Computed values

According to r2SCAN+D4, 1T-FeI₂ has a Fe spin moment of 3.52 Bohr magnetons. In experiments on it, the ordered moment is 3.7 μB (for Fe).